GGA-PBE predicts that monoclinic La₂Fe₃AlSi (P2₁/c) has a net magnetization of 0.7 Bohr magnetons per atom.
GGA-PBE gives rhombohedral sodium metaphosphate (R3̄c) an E_form of -1.6 eV atom⁻¹. When NaPO3 (phase not stated) is measured, the formation enthalpy is -1208 kJ/mol (298 K).
PET-OMat-S (machine-learned potential) gives cubic VNiSi (F4̄3m) an incompressibility of 158 GPa.
GGA-PBEsol predicts that wurtzite zinc sulfide (remark: without LO-TO splitting) has a highest phonon wavenumber at q = 0 (without LO–TO splitting) of 337 cm⁻¹. Measurements on ZnS (F-43m) find a highest zone-centre phonon of 277.5 cm⁻¹ (16 K, Raman scattering).
MACE-MPA-0+D3(BJ) (machine-learned potential) predicts that rhombohedral Li₂TaVO₆ (R3̄) has an elastic stiffness constant C44 of 111.0 GPa.
GFN1-xTB (tight binding) gives tetragonal ordered AlP₀.₇₅As₀.₂₅ (I4̄2m) an elastic stiffness constant C44 of 47.68 GPa, a Poisson's ratio (Hill) of 0.279, a calculated Vickers hardness (empirical relation) of 5.433 GPa, a longitudinal sound velocity vl (polycrystalline) of 6.630 km s⁻¹, a transverse elastic wave velocity in the polycrystal of 3.670 km s⁻¹ and a Debye temperature ΘD from the average sound velocity of 438.3 K.
MACE-MPA-0 (machine-learned potential) predicts that monoclinic ordered MgSi₀.₅Ge₀.₅N₂ (Pc) (+0.75% biaxial strain in the (010) plane) has a mean atomic volume of 12 Å3/atom.
rev-vdW-DF2 predicts that cubic iron selenide (Fm3̄m) (remark: not the ground state) has a density of states within about 0.2 eV of the Fermi energy of 1.923 states/eV per atom, a mean magnitude of the group velocity on the Fermi surface of 2.404 10⁵ m/s, a degree of spin polarisation around EF of -73.85 % and a largest local spin magnetic moment μ_spin of 2.696 μ_B.
MACE-MPA-0 (machine-learned potential) predicts that cubic Lu₃LaB (Pm3̄m) has a wavenumber of the lowest-lying optical phonon at the Brillouin zone centre (negative if imaginary) of -42.46 cm⁻¹.
GGA-PBE gives tetragonal MnFePd₃Ni₃ (P4mm) a density of states within about 0.2 eV of the Fermi energy of 0.681 states/eV per atom, a degree of spin polarisation around EF of -38.04 % and a largest local spin magnetic moment μ_spin of 3.680 μ_B.
PW91 predicts that tetragonal ordered Hf₀.₅Zr₀.₅Se₂ (P4̄m2) has a calculated energy gap of 0.3 eV.
GGA-PBEsol predicts that trigonal TaHf₂Si₃C₆ (P3m1) (on the lattice of TaTi2Si3C6) has an average distance from each atom to its closest neighbor of 1.924 Å and a mean distance d_avg of the 4 nearest atoms from the Hf site of 2.064 Å.
MACE-MPA-0 (machine-learned potential) gives LiCu2F5 (Cmcm) (+1.2% uniaxial strain along [001]) an energy difference ΔE with respect to the unstrained lattice of 0.429 meV/atom and a uniaxial tensile stress (negative in compression) of 0.888 GPa.
PBE+D3(BJ) predicts that trigonal ordered HfS₀.₅Se₁.₅ (P3m1) (-1% biaxial strain in the (0001) plane) has a wavenumber of the lowest-lying optical phonon at the Brillouin zone centre (negative if imaginary) of 24.07 cm⁻¹.
SCC-DFTB (tight binding) predicts that silver has an incompressibility of 106 GPa. Experiment gives Ag (Fm-3m) a bulk modulus of 100.7 GPa (298 K, isothermal).
PBEsol+D3(BJ) predicts that orthorhombic indium monoselenide (Pnnm) has a calculated smallest direct gap of 1.006 eV. Measurements on InSe (rhombohedral, R3m) find a smallest direct gap of 1.35 eV.
r²SCAN gives B2 NiMn (at 16 GPa) a calculated energy gap of 0.0 eV. Experimentally, NiMn (L1_0, P4/mmm) at ambient pressure has a band gap of 0 eV (a metal, no gap).
GGA-PBE gives tetragonal Sr₂SnRuO₆ (P4/mmm) a density of states within about 0.2 eV of the Fermi energy of 0.315 states/eV per atom, a degree of spin polarisation around EF of -63.64 % and a largest local spin magnetic moment μ_spin of 1.422 μ_B.
r²SCAN predicts that tetragonal SnSi₂ (I4/mmm) (remark: doubtful: it includes the strain energy of another functional's geometry) has an E_form of 0.6 eV atom⁻¹.
GGA-PBEsol gives monoclinic ordered Hf₀.₅Ti₀.₅Se₂ (P2₁/m) (P21/m order with 25% unlike pairs) (remark: doubtful: it includes the strain energy of another functional's geometry) an energy relative to the P21/m ordering with 50% unlike pairs of -5.354 meV/atom.
PBE+D3(BJ) predicts that w-BN (P63mc) has an ε(0) of 7. In the lab, BN (hexagonal, P63/mmc) shows a static permittivity of 4 (ceramic, hot isostatically pressed, porosity up to 2%).
WC gives tetragonal Ba₃TaTi₂O₉ (P4/mmm) (remark: doubtful: it includes the strain energy of another functional's geometry) an E_form of -3.3 eV atom⁻¹.
bond-order (force field) predicts that CdZnTe2 (P3m1) (-3% uniaxial strain along [11-20]) has an energy difference ΔE with respect to the unstrained lattice of 3.185 meV/atom and a uniaxial tensile stress (negative in compression) of -1.192 GPa.
GGA-PBEsol gives hexagonal Co₆PtNi (P6̄m2) (+2% uniaxial strain along [11-20], other dimensions held) an average distance from each atom to its closest neighbor of 2.455 Å, a minimum first-shell distance around Ni of 2.496 Å and a maximum first-shell Ni–neighbour separation r_max of 2.566 Å.
PET-OMat-S (machine-learned potential) predicts that In4Al2P3As3 (Pmm2) (-3% biaxial strain in the (001) plane, other dimensions held) has an energy difference ΔE with respect to the unstrained lattice of 20.99 meV/atom and an avg. in-plane stress (+ = tension) of -4.638 GPa.
PET-OMat-S (machine-learned potential) gives hexagonal molybdenum diboride (P6₃/mmc) (remark: without LO-TO splitting) a highest phonon wavenumber at q = 0 (without LO–TO splitting) of 900 cm⁻¹.
rev-vdW-DF2 gives monoclinic TiSnS₂Se₂ (Pm) a density of states within about 0.2 eV of the Fermi energy of 0.238 states/eV per atom.
GGA-PBE predicts that trigonal EuSnN₂ (P3m1) (-0.8% biaxial strain in the (0001) plane) (remark: doubtful: the average over energy may be far from the value at the Fermi level itself, and can even change the other way) has a density of states within about 0.2 eV of the Fermi energy of 1.062 states/eV per atom.
GFN1-xTB (tight binding) gives orthorhombic CoNi₃Si₈ (Cmmm) a mean atomic volume of 15 Å3/atom.
r²SCAN predicts that trigonal SrBiSbO₆ (P312) (at 20 GPa) has a wavenumber of the lowest-lying optical phonon at the Brillouin zone centre (negative if imaginary) of 11.50 cm⁻¹, an orientationally averaged electronic relative permittivity εr,∞ of 3.797, a directionally averaged long-wavelength refractive index of 1.949 and a birefringence Δn (ne − no) of -0.207.
LDA gives anatase titanium dioxide (remark: without LO-TO splitting) a highest phonon wavenumber at q = 0 (without LO–TO splitting) of 641 cm⁻¹. When it is measured, the highest zone-centre phonon is 639 cm⁻¹ (anatase, powder, Raman).
SevenNet-0+D3(BJ) (machine-learned potential) predicts that monoclinic aluminum monoselenide (C2/m) has a wavenumber of the lowest-lying optical phonon at the Brillouin zone centre (negative if imaginary) of 91.99 cm⁻¹.